DFT results

| crystal | symmetry | case | theory | remark | computed band gap E_g [eV] | lab value |
|---|---|---|---|---|---|---|
| tetragonal Nb₄N₅ | #87 | +1.5% uniaxial deformation along [100] | HSE06 | - | 0.00 | - |
| rhombohedral GePbC₃ | #166 | - | r2SCAN | - | 0.00 | - |
| tetragonal Ti₂NiAg | #99 | - | LDA | - | 0.00 | - |
| antifluorite Rb2Se | Fm-3m | - | HSE06 | - | 2.68 | - |
| TiO2 | Pna21 | - | HSE06 | - | 4.96 | TiO2 (phase not stated): band gap = 3.2 eV |
| trigonal Sn₂SiS₂Se₄ | #156 | with the lattice vectors of Sn₂GeS₂Se₄ | HISS | - | 1.17 | - |
| YRu2GeSi | I4mm | +2% biaxial strain in the (001) plane | HSE12+SOC | - | 0.00 | - |
| hexagonal BiSBr | #186 | - | HSE06+D3(BJ) | - | 2.34 | BiSBr (Pnma): band gap = 1.95 eV (experimental value quoted from Springer Materials) |
| hexagonal KBeP | #187 | - | GW (G₀W₀@r2SCAN) | - | 2.31 | - |
| Ba2AlTe4 | P21/m | - | HSE06 | - | 0.00 | - |
| orthorhombic Ti₃N₄ | #62 | - | r2SCAN | - | 0.34 | Ti3N4 (phase not stated): optical gap = 0.93 eV |
| monoclinic Ba₂Ag₅LaSe₅S | #8 | -0.5% (010) biaxial strain | r2SCAN50 | - | 4.42 | - |
| monoclinic MgLaSc₂Pt₂ | #12 | - | HSE12s | - | 0.00 | - |
| trigonal CoIr₅Ni₃ | #157 | - | PBEsol+SOC | - | 0.00 | - |
| tetragonal LaLu₂In | #123 | - | LDA | - | 0.00 | - |
| trigonal PbAl₂ZrO₆ | #164 | - | HSE06 | - | 1.82 | - |
| rhombohedral Li₂NaInCl₆ | #146 | - | HSE06 | - | 5.12 | - |
| Sr2PdPtSb2 | Pc | - | rev-vdW-DF2 | - | 0.00 | - |
| orthorhombic Cu₂GeS₃ | #44 | -0.75% uniaxial deformation along [010] | vdW-DF-cx | - | 0.00 | unstrained Cu2GeS3 (Cc): band gap = 1.59 eV (exciton photoluminescence) |
| trigonal InGa₃N₂As₂ | #156 | - | HISS | - | 0.00 | - |
| PbFCl-type LaSeF | #129 | - | SCAN0 | - | 2.97 | band gap = 2.3 eV (powder, diffuse reflectance) |
| rhombohedral NaBiHf₂O₆ | #146 | +1% uniaxial deformation along [11-20] | r2SCANh | - | 4.39 | - |
| InAlS3 | R3m | +0.75% biaxial strain in the (0001) plane | HSE06+D3(BJ) | - | 2.78 | - |
| rhombohedral KSr₂O₆I | #148 | +1.5% (11-20) biaxial strain | PBEsol | - | 2.67 | - |
| trigonal MgCdZnO₃ | #156 | - | PBEsol | - | 0.52 | - |
| rhombohedral MgSiO₃ | #155 | under 8 GPa | HSE06 | - | 7.63 | MgSiO3 (enstatite, Pbca) at ambient pressure: band gap = 8.8 eV (300 K, normal-incidence specular reflectance) |
| BaIrO2 | Cmcm | - | HSE06 | doubtful: the run may have ended in a false, metastable or unconverged electronic or spin state | 0.00 | - |
| Cs2BiOF5 | I4mm | - | PBEsol | - | 1.85 | - |
| tetragonal Fr₂MnI₂Cl₄ | #139 | - | HSE06 | doubtful: the cells may differ in a second way, such as a distortion that only some of them made, so their differences needn't come from the stated change | 0.62 | - |
| orthorhombic Sr₂CaMgZn₂N₄ | #38 | - | rev-vdW-DF2 | doubtful: the gap is so narrow that the bands may be crossed or inverted | 0.13 | - |
| orthorhombic In₇N₃As₃Sb | #44 | -2.4% uniaxial deformation along [001] | HSEsol | - | 0.00 | - |
| rhombohedral K₂BaSrI₆ | #146 | -1% (0001) biaxial strain | TASK | - | 6.48 | - |